DFT results

SbGaO$_{2}$Se (P4mm) (biaxially strained by -0.75% in the (001) plane) was studied in HSE, where its cell parameter a equals 3.722 Å, its c equals 5.857 Å, its ρ equals 6.191 g/cc, its average distance from each atom to its closest neighbor equals 2.122 Å, its smallest first-neighbour distance of gallium equals 2.003 Å and its longest Ga bond length in the first coordination shell equals 2.003 Å.
Within GGA-PBEsol, Sc$_{2}$CrNi$_{9}$ (P4/mmm) (+0.5% uniaxial strain parallel to [001]) is found to have a cell parameter a of 3.584 Å, a c of 10.88 Å, a ρ of 7.968 g/cc, an average distance from each atom to its closest neighbor of 2.483 Å, a smallest first-neighbour distance of nickel of 2.432 Å and a longest Ni bond length in the first coordination shell of 2.653 Å.
In the lab, GeO2 (P42/mnm) shows a = 4.397, c = 2.862 Å (diffraction) and a density of 6.24 g/cm³ (tetragonal). rutile germanium(IV) oxide was studied in GGA-PBEsol, where its cell parameter a equals 4.426 Å, its c equals 2.887 Å, its ρ equals 6.144 g/cc and its average distance from each atom to its closest neighbor equals 1.885 Å.
Within HSE, MgLiCuSiSTe$_{3}$ (P1) is found to have a cell parameter a of 5.981 Å, a lattice constant b of 5.990 Å, a c of 7.121 Å, a ρ of 4.264 g/cc and an average distance from each atom to its closest neighbor of 2.389 Å.
Within rev-vdW-DF2, MgSn$_{5}$O$_{6}$ (P4mm) (external pressure of 4.5 GPa) is found to have a cell parameter a of 3.826 Å, a c of 12.97 Å, a ρ of 6.240 g/cc, an average distance from each atom to its closest neighbor of 2.159 Å, a smallest first-neighbour distance of tin of 2.212 Å and a longest Sn bond length in the first coordination shell of 2.246 Å.
CSe$_{2}$ (carbon diselenide) (Cmce) was studied in HSE06+D3, where its cell parameter a equals 6.991 Å, its lattice constant b equals 5.970 Å, its c equals 9.473 Å, its ρ equals 2.855 g/cc and its average distance from each atom to its closest neighbor equals 1.688 Å.
Ba$_{2}$PbBr$_{3}$I$_{3}$ (P$\bar{6}$2m) was studied in HSE, where its cell parameter a equals 8.614 Å, its c equals 5.015 Å, its ρ equals 5.680 g/cc and its average distance from each atom to its closest neighbor equals 3.345 Å.
Within r2SCAN+D3(BJ), Sc$_{2}$Si$_{4}$O$_{11}$ (P$\bar{1}$) is found to have a cell parameter a of 5.288 Å, a lattice constant b of 5.293 Å, a c of 9.826 Å, a ρ of 2.588 g/cc, an average distance from each atom to its closest neighbor of 1.665 Å and a smallest first-neighbour distance of oxygen of 1.624 Å.
Measurements on C13H16Ru (P212121) find a = 7.83, b = 11.043, c = 12.354 Å (single crystal, 150 K, single-crystal X-ray diffraction, on the paper's own axes). C13H16Ru (P212121) (at 8 GPa) was studied in HSE06+D3, where its cell parameter a equals 7.114 Å, its lattice constant b equals 9.985 Å, its c equals 11.19 Å, its ρ equals 2.285 g/cc, its average distance from each atom to its closest neighbor equals 1.125 Å and its smallest first-neighbour distance of carbon equals 1.069 Å.
Within GGA-PBEsol, Mn$_{2}$Fe$_{3}$Sn$_{3}$ (Pmmm) is found to have a cell parameter a of 3.778 Å, a lattice constant b of 3.894 Å, a c of 7.978 Å, a ρ of 8.963 g/cc and an average distance from each atom to its closest neighbor of 2.640 Å.
Within r²SCAN, CaV$_{4}$O$_{10}$ (Pmm2) (spin-unpolarized) is found to have a cell parameter a of 3.611 Å, a lattice constant b of 11.30 Å, a c of 4.633 Å, a ρ of 3.548 g/cc and an average distance from each atom to its closest neighbor of 1.776 Å.
Within r²SCAN, MgZn$_{4}$Se$_{4}$Te (Imm2) (biaxially strained by -3.6% in the (001) plane) is found to have a cell parameter a of 3.964 Å, a lattice constant b of 3.965 Å, a c of 30.21 Å, a ρ of 5.101 g/cc, an average distance from each atom to its closest neighbor of 2.470 Å and a smallest first-neighbour distance of zinc of 2.446 Å.